Computed values

compound; symmetry; case; expt.; functional; remark; result
antifluorite K2S; -; Cl_S, 1 in 8; -; PBE; -; "lattice constant a 7.542 Å; mean distance from the doped site to its 8 nearest neighbours 3.416 Å; change in volume per atom 3.325 %"
InGa4AlSb6; No. 156; Zn_Ga (site 2 of 4), 1 in 12; -; PBE; -; "lattice constant a 4.438 Å; lattice constant c 21.72 Å; mean distance from the doped site to its 4 nearest neighbours 2.663 Å; change in volume per atom -0.436 %"
MoSn3S8; No. 166; Br_S (next to 3 Sn), 6.25% Br; -; PBE; -; "lattice constant a 7.595 Å; lattice constant c 17.81 Å; mean distance from the doped site to its 3 nearest neighbours 2.965 Å; change in volume per atom 2.815 %"
zircon-type LuPO4; No. 141; -; a = 6.792, c = 5.954 Å (zircon), density = 6.53 g/cm³; r2SCAN; -; "lattice constant a 6.798 Å; lattice constant c 5.965 Å; density 6.506 g/cm³; mean distance to the nearest neighbour 1.658 Å; shortest distance between two atoms 1.538 Å"
TiTa2NbAl12; No. 47; -; -; PBE; -; "lattice constant a 3.850 Å; lattice constant b 7.703 Å; lattice constant c 8.609 Å"
cubic ZnTe; -; I_Te, 1 in 16; -; PBE; -; "lattice constant a 6.227 Å; mean distance from the doped site to its 4 nearest neighbours 2.920 Å; change in volume per atom 2.294 %"
fcc Ni; -; Pd_Ni, 1 in 27; -; PBE; -; "lattice constant a 3.539 Å; mean distance from the doped site to its 12 nearest neighbours 2.541 Å; change in volume per atom 1.738 %"
PtBiSb; No. 146; In_Bi (site 1 of 2), 25% In; -; r2SCAN; -; "lattice constant a 9.331 Å; lattice constant c 11.53 Å; mean distance from the doped site to its 4 nearest neighbours 2.815 Å; change in volume per atom -0.929 %"
SnGe2N4; Cc; Fe substituting for Ge (site 2 of 2), 12.5% Fe; -; r2SCAN; -; "lattice constant a 6.947 Å; lattice constant b 10.08 Å; lattice constant c 6.099 Å; mean distance from the doped site to its 4 nearest neighbours 1.961 Å; change in volume per atom 0.959 %"
Sb2As2Se3Te3; No. 8; -; -; PBE+D3(BJ); -; "lattice constant a 6.971 Å; lattice constant b 4.025 Å; lattice constant c 19.09 Å"
Sn2SSe; -; isolated sheet; -; LDA; -; "lattice constant a 4.121 Å; mean distance to the nearest neighbour 2.612 Å; height between the outermost atoms 2.709 Å; mean distance from S to its nearest neighbour 2.552 Å"
TaTe2; No. 194; As_Te, 1 in 16; -; PBE+D3(BJ); doubtful: the cells may differ in a second way, such as a distortion that only some of them made, so their differences needn't come from the stated change; "lattice constant a 3.631 Å; lattice constant c 12.97 Å; change in volume per atom -1.450 %"
YSc2InN4; No. 123; -; -; PBEsol; -; "lattice constant a 4.628 Å; lattice constant c 4.637 Å"
Cd3SnTe4; No. 123; In_Sn, 1 in 4; -; r2SCAN; -; "lattice constant a 4.347 Å; lattice constant c 12.24 Å; change in volume per atom -0.472 %"
NaAgClBr; No. 160; Pb_Ag, 14.3% Pb; -; PBE; -; "lattice constant a 4.196 Å; lattice constant c 20.19 Å; mean distance from the doped site to its 6 nearest neighbours 2.992 Å; change in volume per atom 5.196 %"
Ga4Al3As7; R3m; -; -; r2SCAN; -; "lattice constant a 4.011 Å; lattice constant c 68.75 Å"
NiTi2; No. 225; Ag_Ni, 1 in 8; -; PBEsol; -; "lattice constant a 5.817 Å; mean distance from the doped site to its 8 nearest neighbours 2.676 Å; change in volume per atom 2.604 %"
orthorhombic TiNiSi; No. 62; -; a = 6.139 Å (powder, Guinier X-ray diffraction, on the paper's own axes); PBE; -; "lattice constant a 6.159 Å; lattice constant b 3.664 Å; lattice constant c 7.030 Å; density 5.638 g/cm³; mean distance to the nearest neighbour 2.401 Å; shortest distance between two atoms 2.308 Å"
Hf3Sn3N8; No. 166; -; -; PBEsol; -; "lattice constant a 6.394 Å; lattice constant c 15.57 Å"
InF3; No. 166; -; InF3 (hexagonal, R-3c): density = 4.39 g/cm³ (298 K); PBEsol; -; "lattice constant a 5.861 Å; lattice constant c 7.183 Å; density 4.005 g/cm³; mean distance to the nearest neighbour 2.073 Å; mean distance from In to its 6 nearest neighbours 2.073 Å"
In2GaSeS3; P3m1; -; -; r2SCAN+D3(BJ); -; "lattice constant a 3.947 Å; lattice constant c 12.79 Å; density 4.566 g/cm³; mean distance to the nearest neighbour 2.453 Å; mean spacing of the layers 12.79 Å"
β-Nb2N; -; -; "a = 5.267, c = 4.987 Å; Nb2N (phase not stated): density = 8.08 g/cm³"; PBEsol; -; "lattice constant a 5.263 Å; lattice constant c 4.951 Å; density 8.383 g/cm³; mean distance to the nearest neighbour 2.146 Å; shortest distance between two atoms 2.145 Å"
AuSb2; No. 205; -; a = 6.64 Å (C2 (pyrite type)), density = 9.98 g/cm³ (aurostibite, pyrite type, synthetic material); PBEsol; -; "lattice constant a 6.671 Å; density 9.856 g/cm³; mean distance to the nearest neighbour 2.765 Å; shortest distance between two atoms 2.765 Å"
alpha-Na2IrO3; -; -; a = 5.427, b = 9.395, c = 5.614 Å (monoclinic honeycomb, single crystal, x-ray diffraction, on the paper's own axes); PBEsol; -; "lattice constant a 5.476 Å; lattice constant b 9.457 Å; lattice constant c 5.565 Å; β of the conventional cell 109.5 °"
InGaSSe; -; Te_Se in a sheet, 1 in 9; -; PBE; -; "lattice constant a 3.863 Å; height between the outermost atoms 5.372 Å; mean distance from the doped site to its 3 nearest neighbours 2.800 Å; change in area per atom 0.786 %"
WMoTe4; No. 187; Nb_Mo, 1 in 4; -; PBE+D3(BJ); -; "lattice constant a 3.519 Å; lattice constant c 13.38 Å; mean distance from the doped site to its 6 nearest neighbours 2.745 Å; change in volume per atom -0.481 %"
GaB3N2P2; No. 8; S_P (3-fold site), 1 in 8; -; PBE+D3(BJ); -; "lattice constant a 11.39 Å; lattice constant b 3.056 Å; lattice constant c 5.290 Å; mean distance from the doped site to its 3 nearest neighbours 1.902 Å; change in volume per atom 0.073 %"
CdZn3O4; No. 156; P_O (site 2 of 4), 1 in 16; -; PBEsol; -; "lattice constant a 3.328 Å; lattice constant c 11.08 Å; mean distance from the doped site to its 4 nearest neighbours 2.242 Å; change in volume per atom 3.401 %"
Na2ZnTaO4; P-6m2; N substituting for O (next to 3 Ta), 6.25% N; -; r2SCAN; -; "lattice constant a 3.524 Å; lattice constant c 10.03 Å; mean distance from the doped site to its 3 nearest neighbours 1.989 Å; change in volume per atom -1.690 %"
InBi; P4/nmm; -; a = 4.963, c = 4.846 Å (87 K); PBEsol; -; "lattice constant a 4.893 Å; lattice constant c 4.868 Å"
Ga5AlAs6; No. 156; Ti_Ga (site 1 of 5), 1 in 15; -; PBE; -; "lattice constant a 4.074 Å; lattice constant c 20.12 Å; mean distance from the doped site to its 4 nearest neighbours 2.509 Å; change in volume per atom 0.904 %"
Ga3AlN4; No. 6; -; -; PBEsol; -; "lattice constant a 5.141 Å; lattice constant b 3.164 Å; lattice constant c 5.477 Å; density 5.446 g/cm³; mean distance to the nearest neighbour 1.918 Å; β of the conventional cell 90.04 °"